Task: estimate the PET-OMat-S (machine-learned potential) result for TiNbGe (P4/nmm, tetragonal) (remark: without LO-TO splitting).
Answer: highest phonon wavenumber at q = 0 (without LO–TO splitting) 360 cm⁻¹

Measurements on RuGa2 (Fddd) find a formation enthalpy of -123 kJ/mol (powder, high-temperature direct synthesis calorimetry).
Q: What does r²SCAN give for RuGa2 (Fddd, orthorhombic)?
A: The formation energy is -0.44 eV/atom.